First-principles data

Compound  Space group  Case  Method  Remark  Result  measured
Ba2OSe  #129  -  r²SCAN+rVV10  -  volume per atom 29.1 Å³/atom  -
Na3MoO4  P-1  -  r²SCAN+U  the magnetic order is undecided  net magnetization 0.12 μ_B/atom  -
Ba(C3H2O3N3)2·2H2O  #2  -  r²SCAN+rVV10  -  ρ_calc 2.58 g/cm3; E_hull (compound itself excluded from the hull) 9 meV per atom; cohesive energy 5.07 eV atom⁻¹  -
Sr4HfO6  R-3c  interstitial Na  the study of a defect (r²SCAN, against HSE06's band edges)  -  E_f(defect) at EF = (EV + EC)/2 for the most favorable chemical potentials 1.03 eV; mid-gap formation enthalpy ΔHf of the Na interstitial (Δμ_Na = 0 relative to the element) 1.03 eV  -
indium(I) tetrafluoroborate(001) slab  #62  -  r2SCAN  -  surface energy σ 0.09 J/m^2  -
huntite-type yttrium gallium borate  #155  -  r2SCAN  -  net magnetization 0.00 μ_B/atom  -
dizinc stannate  #91  -  HSE06  -  computed Eg^dir 3.30 eV; computed Eg (with SOC) 3.30 eV  -
SnCaTeO6  #149  -  HSE06  -  computed Eg^dir 4.94 eV; ρ_calc 5.24 g/cm3; E_hull (compound itself excluded from the hull) -22 meV per atom  -
Li3Mn2P4O14  #1  point defect Va_{O}^0, O-rich  r²SCAN+U  -  defect formation enthalpy ΔHf 4.31 eV  -
PtIr5  #123  -  r2SCAN  -  bulk modulus 356 GPa  -
RbPaF6  Cmme  -  r²SCAN+rVV10  -  net magnetization 0.00 μ_B/atom  -
Zr3FeSi3  C2/m  -  r2SCAN  -  bulk modulus 147 GPa  -
MnMgLa2O6  #148  -  r2SCAN  -  E_form -3.21 eV atom⁻¹  -
NbNaSe2  #194  -  r²SCAN+rVV10  -  E_form -1.20 eV atom⁻¹  -
C2H4O2SeS(101) slab  #7  -  r²SCAN+rVV10  -  surface energy σ 0.18 J/m^2  -
NdCu2Ge2  I4/mmm  (104) surface  r2SCAN  -  surface energy σ 1.18 J/m^2  -
ordered NiGe0.125Si0.875  #2  -  r2SCAN  -  E_form -0.44 eV atom⁻¹  -
ZnGeAsP  Cc  -  r2SCAN  -  computed band gap 1.14 eV  -
NiSr2  #62  -  r2SCAN  the magnetic order is undecided  net magnetization 0.00 μ_B/atom  -
zinc blende silver monoiodide  -  -  r²SCAN+rVV10  -  ρ_calc 5.59 g/cm3; E_hull (compound itself excluded from the hull) 20 meV per atom; cohesive energy 2.54 eV atom⁻¹  density = 5.68 g/cm³ (γ, 298 K); AgI (phase not stated): cohesive energy = 109 kcal/mol (four-coordinate structure)
indium(II) telluride-I  -  -  r²SCAN+rVV10  -  E_form -0.37 eV atom⁻¹  formation enthalpy = -71.2 kJ/mol (298.15 K, direct synthesis in a calorimetric bomb)
ThAl3  P63/mmc  (20-21) surface  PBEsol  -  E_vac − EF 4.03 eV  -
Li3LuCl6  C2  -  HSE06  -  computed band gap 6.84 eV  -
Sc5Se6  C2/m  -  r2SCAN  -  elongation of the equilibrium morphology 1; equilibrium crystal shape (ECS) flatness 1; fraction of the Wulff shape covered by the predominant {hkl} family 67 %; average surface energy γ_avg of the Wulff particle 0.498 J/m^2; ΔEf (5 nm particle) -1.840 eV atom⁻¹; Wadell sphericity of the Wulff polyhedron 0.81  -
Rh2MnO4  #227  -  r²SCAN+U  -  volume per atom 11.5 Å³/atom  -
Nd2Sn2O7  Fd-3m  -  r2SCAN  -  volume per atom 13.6 Å³/atom  -
ZrRuSb  F-43m  -  r2SCAN  -  bulk modulus 148 GPa  -
Cd24Mg7PbTe32  #42  -  HSEsol  -  volume per atom 34.1 Å³/atom  -
Cu15Al4Ge  P4/mmm  -  r2SCAN  -  bulk modulus 150 GPa  -
Sr3Pt4In4  Immm  neutral In vacancy, In-rich  r2SCAN  -  defect formation enthalpy ΔHf 1.76 eV  -
Zn2Pd2Ba  #70  -  r²SCAN+rVV10  -  ρ_calc 7.38 g/cm3; E_hull (compound itself excluded from the hull) 50 meV per atom; cohesive energy 3.42 eV atom⁻¹; DOS at EF 0.44 per eV per atom  -
Zn16AgY2(0001) slab  #160  -  r2SCAN  on the YZn3 side of (0001), C next to Y, H to Y and Zn  r2SCAN CH4* dissociation barrier 1.35 eV; r2SCAN CH4(g) dissociative chemisorption barrier 1.144 eV; r2SCAN TS energy for CH4 dissociation relative to the gas-phase molecule and clean surface 1.14 eV  -